Calculated properties

Crystal & Symmetry & System & Theory & Remark & Refractive index & Birefringence & measured \\
\hline
aluminum nitride & - & - & BLYP & of the electrons alone, at long wavelengths & 2.09 & 0.0448 & refractive index = 2.15 (infrared) \\
cubic silver molybdate & - & - & DFT-LDA & of the electrons alone, at long wavelengths & 2.47 & 0.000 & - \\
ceria (CeO$_2$) & - & - & HSE06+D3 & of the electrons alone, at long wavelengths & 2.38 & 0.000 & refractive index = 2.18 (at 550 nm) \\
CsCl-type cesium iodide & Pm$\bar{3}$m & on the r2SCAN+rVV10 structure & r2SCAN+rVV10 with independent particles and HSE06's gap, at long wavelengths & - & 1.84 & 0.000 & refractive index = 1.79 (emission peak 550 nm) \\
cubic boron arsenide & - & - & RPBE & of the electrons alone, at long wavelengths & 3.15 & 0.000 & refractive index = 3.04 (at 908 nm, Fabry-Perot interference) \\
CaTe$_2$O$_5$ & P2$_1$/c & - & GGA-PBEsol & of the electrons alone, at long wavelengths & 1.98 & 0.182 & - \\
B4C & Cm & - & PBE+D3 & of the electrons alone, at long wavelengths & 2.65 & 0.0383 & B4C (R-3m): refractive index = 3.19 (at 18500 nm) \\
LiMnPO4 & Pnma & on the r2SCAN+rVV10 structure & HSE06 hybrid DFT & on the structure from r²SCAN+rVV10, of the electrons alone, at long wavelengths & 1.68 & 0.0146 & refractive index = 1.673 (at 589 nm, greatest principal value), size of the birefringence = 0.01 (lithiophilite, single crystal, at 589 nm) \\
orthorhombic CuGeO3 & Pmma & - & B3LYP & of the electrons alone, at long wavelengths & 1.78 & 0.269 & - \\
scheelite-type lead molybdate & - & on the r2SCAN structure & r2SCAN with independent particles and HSE06's gap, at 589 nm & - & 2.36 & 0.107 & refractive index = 2.38 (at 633 nm, higher of two principal indices), size of the birefringence = 0.12 (wulfenite, single crystal, at 589 nm) \\
CdCl2-type cobalt chloride & - & on the r2SCAN+U+rVV10 structure & r2SCAN+U+rVV10 with independent particles and r2SCAN+U+rVV10's gap, at 589 nm & - & 2.01 & 0.0844 & refractive index = 1.51 (at 630 nm) \\
PbHfO3 & Pbam & - & HSE06 hybrid DFT & of the electrons alone, at long wavelengths & 2.27 & 0.0370 & - \\
sodium chloride & - & on the r2SCAN structure & r2SCAN with independent particles and r2SCAN's gap, at 589 nm & - & 1.63 & 0.000 & refractive index = 1.54 (approximate) \\
B1 lithium chloride & - & on the r2SCAN structure & r2SCAN with independent particles and G0W0's gap, at long wavelengths & - & 1.64 & 0.000 & refractive index = 1.662 (at 589.3 nm, immersion method) \\
β-cadmium diphosphide & P4$_3$2$_1$2 & on the r2SCAN structure & r2SCAN with spin-orbit coupling, by independent particles and with the shift to HSE06's gap, at 589 nm & - & 3.29 & 0.0986 & refractive index = 3.281 (single crystal, at 632.8 nm, along c, 293 K) \\
lead(II) oxide & P4/nmm & - & HSE06 hybrid DFT & of the electrons alone, at long wavelengths & 2.21 & 0.0712 & refractive index = 2.665 (litharge), size of the birefringence = 0.13 (litharge, at 671 nm, ordinary minus extraordinary index, Li light) \\